crystal  symmetry  system  theory  atomic volume [Å³ per atom]  measured
monoclinic SnCu4SiS6  No. 8  biaxial ε∥ = -3.6%, (001) plane  PBEsol  17.4  -
orthorhombic Ta2NbHfGe2  No. 63  -  PBEsol  17.4  -
Heusler Co2TiGe  -  biaxial ε∥ = +2%, (110) plane  PBEsol  12.3  -
tetragonal AuLu2Hf  No. 123  -  WC  22.4  -
orthorhombic Sn3HfO8  No. 47  -  PET-OMAD-S (machine-learned potential)  12.2  -
RbMgH2F  P4/mmm  +0.75% uniaxial strain along [110]  PET-OMAD-S (machine-learned potential)  13.6  -
tetragonal Zn2Cu4La  No. 139  -  PET-OMat-S (machine-learned potential)  15.8  -
monoclinic BiSbSTeSe  No. 8  -  r²SCAN+D3(BJ)  29.0  -
tetragonal Ga2CuLiSe4  No. 121  -  PET-OMat-S (machine-learned potential)  23.0  -
tetragonal SnGe3Se8  No. 81  -  PBEsol  27.8  -
zinc aluminate spinel  No. 227  uniaxial strain ε = -0.75% along [110]  mBEEF  9.4  unstrained ZnAl2O4 (Fd-3m): volume = 9.46 Å³/atom (diffraction)
rhombohedral lithium indium sulfide  No. 166  -  r²SCAN  18.7  LiInS2 (Pna21): volume = 22.43 Å³/atom (diffraction)
orthorhombic TiZrGe2O8  No. 71  pressure: 10 GPa  HSE06  10.0  -
wurtzite cadmium selenide  No. 186  uniaxial strain ε = -0.75% along [11-20]  SOGGA  27.9  unstrained CdSe (P63mc): volume = 28.05 Å³/atom (diffraction)
orthorhombic Ni3Ti  No. 69  -  OFR2  11.4  Ni3Ti (P63/mmc): volume = 11.67 Å³/atom (diffraction)
monoclinic GeC2O4  No. 15  -  LDA  12.1  -